Computed values

r²SCAN predicts that RbLaIn2Cl6 (rubidium lanthanum indium chloride) [R3] (+1.6% biaxial strain in the (10-10) plane) has an average volume per atom of 36.3 Å^3/atom.
r²SCAN predicts that Ca4Pt2FeNiN2 [I4/mmm] (+0.8% biaxial strain in the (001) plane) has an average volume per atom of 17.8 Å^3/atom.
GGA-PBEsol gives ScGaAl2N4 (scandium gallium aluminum nitride) [P3m1] (-0.5% uniaxial strain along [0001]) an average volume per atom of 11.6 Å^3/atom.
optB88-vdW gives Pt2Ge2TeS [P21] an average volume per atom of 20.0 Å^3/atom.
PET-MAD-S 1.6 (machine-learned potential) predicts that Sn2GeSi5 [P-42m] (+4.5% uniaxial strain along [110]) has an average volume per atom of 24.4 Å^3/atom.
CAM-B3LYP predicts that β-bismuth tetratitanate has an average volume per atom of 12.2 Å^3/atom. Experiment gives it a volume of 12.24 Å³/atom (diffraction).
HSE06+D3(BJ) predicts that NbPtMo2Se8 [Pmm2] has an average volume per atom of 19.2 Å^3/atom.
WC predicts that Ta2NbSi (tantalum niobium silicide) [Ama2] (+1% biaxial strain in the (010) plane) has an average volume per atom of 16.5 Å^3/atom.
PET-OMat-S (machine-learned potential) gives NbCuSe2 (niobium copper selenide) [P63mc] an average volume per atom of 19.2 Å^3/atom.
PET-MAD-S 1.6 (machine-learned potential) gives HgMg2S2Te [P3m1] an average volume per atom of 26.9 Å^3/atom.
PBEsol+U gives SrMoF6 (strontium molybdenum fluoride) [P312] an average volume per atom of 16.9 Å^3/atom.
r²SCAN predicts that Ga2AlP2Sb [I-4m2] (at 3 GPa) has an average volume per atom of 22.1 Å^3/atom.
r²SCAN+SOC gives Ga3AlPAs3 [P3m1] an average volume per atom of 22.1 Å^3/atom.
r²SCAN+rVV10 gives MgTlInSnS4 [I222] an average volume per atom of 24.7 Å^3/atom.
LDA predicts that Rb2LiLuF6 [Fm-3m] has an average volume per atom of 14.1 Å^3/atom.
GGA-PBEsol predicts that TiV5C4N2 [C2] (remark: doubtful: it relaxed to a cell whose proportions differ from the given one's by over 8%) has an average volume per atom of 8.8 Å^3/atom.
GGA-PBEsol predicts that La2PtAg3 [Pmm2] has an average volume per atom of 23.2 Å^3/atom.
LDA predicts that CdSb2PbO6 [R3] has an average volume per atom of 14.7 Å^3/atom.
MACE-MPA-0 (machine-learned potential) gives AuZn5 [P-62m] (-1.5% biaxial strain in the (0001) plane) an average volume per atom of 15.1 Å^3/atom.
EAM (force field) predicts that intermetallic TaPd6Al [P4/mmm] has an average volume per atom of 15.5 Å^3/atom.
GGA-PBEsol predicts that MgZn2CdTe4 (magnesium zinc cadmium telluride) [Pm] has an average volume per atom of 30.8 Å^3/atom.
r²SCAN-L gives Ba2AgAuO4 [C2/m] an average volume per atom of 18.0 Å^3/atom.
SCAN gives Ga2NAs [P3m1] (-1% biaxial strain in the (0001) plane) an average volume per atom of 16.4 Å^3/atom.
GGA-PBEsol gives Ba3Ca3Bi2SbH3 [R32] (at 4 GPa) an average volume per atom of 25.3 Å^3/atom.